MoNbTe8W2 (P3m1, trigonal) by r2SCAN+rVV10 -> unit-cell edge length a 3.575 Å, unit-cell parameter c 28.27 Å, crystallographic density Dx 8.370 g/cm^3, average distance from each atom to its closest neighbor 2.741 Å
VSn2PtS8 (P-3m1), no spin by r2SCAN+rVV10 -> unit-cell edge length a 3.539 Å, unit-cell parameter c 22.92 Å, crystallographic density Dx 4.941 g/cm^3, average distance from each atom to its closest neighbor 2.473 Å
Cd6O8Ti (Fm-3m, cubic), at 4 GPa by hybrid DFT (HSE06) -> unit-cell edge length a 9.244 Å, crystallographic density Dx 7.150 g/cm^3, average distance from each atom to its closest neighbor 2.157 Å, shortest Cd–X distance (X in the first shell) 2.311 Å, maximum first-shell bond length around cadmium 2.334 Å, relative volume variation -2.735 %
BiC2Pb3Y8 (Amm2, orthorhombic), +1.6% biaxial strain in the (001) plane by DFT (r2SCAN) -> unit-cell edge length a 6.932 Å, cell length b 6.932 Å, unit-cell parameter c 15.90 Å, crystallographic density Dx 6.807 g/cm^3, average distance from each atom to its closest neighbor 2.675 Å, shortest Bi–X distance (X in the first shell) 3.211 Å
Cl3Ti, 2D sheet by DFT (r2SCAN) -> unit-cell edge length a 6.162 Å, average distance from each atom to its closest neighbor 2.423 Å, thickness t measured between outermost atomic centres 2.773 Å, shortest Ti–X distance (X in the first shell) 2.423 Å, maximum first-shell bond length around titanium 2.423 Å
RbTe (Pbam, orthorhombic), +1.6% uniaxial strain along [100] by DFT (PBEsol) -> unit-cell edge length a 5.819 Å, cell length b 10.88 Å, unit-cell parameter c 4.838 Å, crystallographic density Dx 4.618 g/cm^3, average distance from each atom to its closest neighbor 3.195 Å, shortest Rb–X distance (X in the first shell) 3.551 Å; vs measured: RbTe (Pbam): a = 11.151, b = 5.854, c = 4.821 Å (Rietveld refinement of powder diffraction data, on the paper's own axes)
CuFe2Ru9 (P4/mmm, tetragonal) by DFT (PBEsol) -> unit-cell edge length a 3.704 Å, unit-cell parameter c 11.15 Å, crystallographic density Dx 11.78 g/cm^3, average distance from each atom to its closest neighbor 2.585 Å, shortest Ru–X distance (X in the first shell) 2.561 Å, maximum first-shell bond length around ruthenium 2.666 Å
CdO5RhSr2 (Immm, orthorhombic), -1.5% biaxial strain in the (001) plane by DFT (r2SCAN) -> unit-cell edge length a 3.655 Å, cell length b 5.834 Å, unit-cell parameter c 11.73 Å, crystallographic density Dx 6.249 g/cm^3, average distance from each atom to its closest neighbor 2.153 Å, shortest Cd–X distance (X in the first shell) 2.736 Å
Al5AsGaP5 (P3m1, trigonal), -3.6% biaxial strain in the (0001) plane by hybrid DFT (HSE06) -> unit-cell edge length a 3.751 Å, unit-cell parameter c 19.44 Å, crystallographic density Dx 3.046 g/cm^3, average distance from each atom to its closest neighbor 2.332 Å, shortest Ga–X distance (X in the first shell) 2.323 Å, maximum first-shell bond length around gallium 2.438 Å
Zr2Ta3Cr (R-3m), +1.2% uniaxial strain along [1-100] by DFT (r2SCAN) -> unit-cell edge length a 5.711 Å, unit-cell parameter c 12.20 Å, crystallographic density Dx 11.33 g/cm^3, average distance from each atom to its closest neighbor 2.748 Å, shortest Ta–X distance (X in the first shell) 2.611 Å, maximum first-shell bond length around tantalum 3.240 Å
CTe2 (Pbcn, orthorhombic), at 1 GPa by HSE06+D3 -> unit-cell edge length a 6.300 Å, cell length b 8.129 Å, unit-cell parameter c 7.583 Å, crystallographic density Dx 4.570 g/cm^3, average distance from each atom to its closest neighbor 1.895 Å, shortest C–X distance (X in the first shell) 1.895 Å
CuAu-ordered AsGa2P (P-4m2, tetragonal), +1% biaxial strain in the (001) plane by DFT (PBEsol) -> unit-cell edge length a 3.962 Å, unit-cell parameter c 5.496 Å, crystallographic density Dx 4.723 g/cm^3, average distance from each atom to its closest neighbor 2.397 Å, shortest As–X distance (X in the first shell) 2.440 Å, maximum first-shell bond length around arsenic 2.440 Å
Pt3S3Se2Te (Cm, monoclinic) by DFT (PBEsol) -> unit-cell edge length a 11.88 Å, cell length b 3.702 Å, unit-cell parameter c 8.339 Å, crystallographic density Dx 8.835 g/cm^3, average distance from each atom to its closest neighbor 2.436 Å, interaxial angle β in the conventional cell 97.70 degrees
C10H10Fe (P21/c) by HSE06+D3 -> unit-cell edge length a 5.747 Å, cell length b 8.166 Å, unit-cell parameter c 10.03 Å, crystallographic density Dx 1.600 g/cm^3, average distance from each atom to its closest neighbor 1.124 Å, interaxial angle β in the conventional cell 124.9 degrees
BiMn2Pd12Sb (I4/mmm, tetragonal), spins ferromagnetic by DFT (r2SCAN) -> unit-cell edge length a 5.656 Å, unit-cell parameter c 15.85 Å, crystallographic density Dx 11.25 g/cm^3, average distance from each atom to its closest neighbor 2.782 Å
Bi3SbTe6 (R-3m), at 4 GPa by r2SCAN+rVV10 -> unit-cell edge length a 4.273 Å, unit-cell parameter c 119.5 Å, crystallographic density Dx 7.985 g/cm^3, average distance from each atom to its closest neighbor 3.039 Å, shortest Bi–X distance (X in the first shell) 3.021 Å, maximum first-shell bond length around bismuth 3.190 Å
HgTe (P4_2/mnm, tetragonal) by DFT (r2SCAN) -> unit-cell edge length a 8.045 Å, unit-cell parameter c 4.655 Å, crystallographic density Dx 7.236 g/cm^3, average distance from each atom to its closest neighbor 2.815 Å, shortest interatomic distance involving Hg 2.815 Å; vs measured: HgTe (zincblende, F-43m): density 8.12 g/cm³ (calculated from unit cell)
trirutile O6Ta2V, +2% biaxial strain in the (001) plane by DFT (r2SCAN) (remark: not the ground state) -> unit-cell edge length a 4.875 Å, unit-cell parameter c 9.003 Å, crystallographic density Dx 7.899 g/cm^3, average distance from each atom to its closest neighbor 2.003 Å, shortest Ta–X distance (X in the first shell) 1.980 Å, maximum first-shell bond length around tantalum 2.028 Å; vs measured: unstrained O6Ta2V (trirutile, P42/mnm): a = 4.758, c = 9.159 Å
Co4CuNi3 (P2/m, monoclinic), +1% uniaxial strain along [010] by DFT (PBEsol) -> unit-cell edge length a 4.274 Å, cell length b 2.464 Å, unit-cell parameter c 8.132 Å, crystallographic density Dx 9.365 g/cm^3, average distance from each atom to its closest neighbor 2.435 Å, shortest Ni–X distance (X in the first shell) 2.424 Å
Ag8Li (P-3m1) by DFT (r2SCAN) -> unit-cell edge length a 2.906 Å, unit-cell parameter c 20.99 Å, crystallographic density Dx 9.412 g/cm^3, average distance from each atom to its closest neighbor 2.852 Å, shortest Ag–X distance (X in the first shell) 2.772 Å, maximum first-shell bond length around silver 2.922 Å
Se5Ta (Cmcm, orthorhombic), +1% biaxial strain in the (100) plane by r2SCAN+D3(BJ) -> unit-cell edge length a 3.503 Å, cell length b 13.58 Å, unit-cell parameter c 12.67 Å, crystallographic density Dx 6.345 g/cm^3, average distance from each atom to its closest neighbor 2.521 Å, shortest Ta–X distance (X in the first shell) 2.601 Å
NiSSe (P2_13, cubic) by DFT (r2SCAN) -> unit-cell edge length a 5.764 Å, crystallographic density Dx 5.886 g/cm^3, average distance from each atom to its closest neighbor 2.293 Å
beta-Pt2Si by DFT (r2SCAN) -> unit-cell edge length a 6.479 Å, unit-cell parameter c 3.615 Å, crystallographic density Dx 15.86 g/cm^3, average distance from each atom to its closest neighbor 2.412 Å, shortest Pt–X distance (X in the first shell) 2.366 Å, maximum first-shell bond length around platinum 2.861 Å; vs measured: a = 6.44, c = 3.573 Å (Fe2P type), density 16.271 g/cm³ (β, Fe2P type, X-ray density)
GeO4Si (Fdd2, orthorhombic), +1.5% uniaxial strain along [001] by DFT (r2SCAN) -> unit-cell edge length a 4.830 Å, cell length b 9.708 Å, unit-cell parameter c 15.39 Å, crystallographic density Dx 3.031 g/cm^3, average distance from each atom to its closest neighbor 1.630 Å, shortest Si–X distance (X in the first shell) 1.602 Å